Simulation summary

- Y3Pt2Zn9 [C2/m]: r2SCAN+SOC density of states within about 0.4 eV of the Fermi level 0.434 states/eV per atom
- Hf₂GaC [R3̄m], (112̄0) surface plane, film thickness 9.8 Å: DFT (PBEsol) surface energy 2.60 J/m2
- La4Pd2Ag5 [P2/m], (001) surface, 8.9 Å film: DFT (PBEsol) surface energy 1.14 J/m2
- PtPdZn₄ [C2/m], (1 0 0) surface plane, film thickness 4.1 Å: DFT (PBEsol) density of states within about 0.2 eV of the Fermi level 0.376 states/eV per atom
- Sr₄Pt₂Au [R3̄m]: HSE06 hybrid DFT density of states within about 0.2 eV of the Fermi level 0.443 states/eV per atom
- ZrTi₄NbN₆ [P3m1]: r2SCAN meta-GGA lattice constant a 3.051 Å, lattice constant c 15.06 Å
- Hf₂PtNiSi₂ [R3m]: LAK (remark: doubtful) electron effective mass 0.89 m_e
- CdOsF6 [R-3]: r2SCAN meta-GGA (remark: doubtful: the run may have ended in a false, metastable or unconverged electronic or spin state) density of states within about 0.4 eV of the Fermi level 0.371 states/eV per atom, spin polarisation near the Fermi level -100 %
- In₂Ga₃PSb₄ [R3m], (112̄0) surface plane, film thickness 4.3 Å: r2SCAN meta-GGA surface energy 0.34 J/m2
- Sc₄SiTe₃ [I4/mmm], (1 0 0) surface plane, film thickness 8.5 Å: GAM work function 3.40 eV
- Ga15Al9Se12P2S10 [Cm], far pair: rVV10 interaction energy of the pair (negative for attraction) -0.132 eV
- La₄Zn₂In [R3̄m], (101̄1) surface plane, film thickness 8.9 Å: r2SCAN+SOC work function 2.82 eV
- Ag₅Al₃ [C2/m], (1 0 0) surface plane, film thickness 9.2 Å: PET-OMat-S (machine-learned potential) surface energy 0.70 J/m2
- Mn₃Ni [I4/mmm]: DFT (PBEsol) (remark: doubtful) volume 10.5 Å³/atom
- Sb3AsS6 [P21/m]: rVV10 (remark: without LO-TO splitting) highest zone-center phonon 324 cm-1
- Ba4Ru3O10 [Cmce], Cl substituting for O (site 1 of 4), 1 in 20: r2SCAN meta-GGA substitution energy 1.77 eV
- TiAg₄ [C2/m], substitutional W on the Ti site, sublattice concentration 1/6: HSE06 hybrid DFT density of states within about 0.4 eV of the Fermi level 0.556 states/eV per atom
- TiNb₁₀ [C2/m], (0 0 1) surface plane, film thickness 12.3 Å: HISS theoretical band gap 0.00 eV
- Sn2Se3 [R-3m], sheet, 1 layer: HISS theoretical band gap 0.00 eV
- CsFeMo₂O₈ [P3̄]: GW (G0W0@r2SCAN) (remark: not the ground state) theoretical widest gap near the Fermi level 4.184 eV, theoretical gap between filled and empty levels 4.184 eV
- MgZn₂S₂Se [Imm2], (1 0 0) surface plane, film thickness 11.7 Å: HSEsol (remark: doubtful: it includes the strain energy of another functional's geometry) surface energy 0.49 J/m2
- UIrSi₃ [I4mm]: PBEsol+D3(BJ) magnetic moment 0.44 μB/atom [measured: saturation moment per atom 0.132 μB (single crystal, in a saturating field, along c, 2 K, magnetisation)]
- monoclinic Lu2O3 [C2/m], (100) surface, 4.5 Å film: r2SCAN meta-GGA ionization potential 5.30 eV
- CaMgZn₂Al₂ [P3̄m1], neutral Zn vacancy, 36-site supercell: HSE06 hybrid DFT density of states within about 0.4 eV of the Fermi level 0.326 states/eV per atom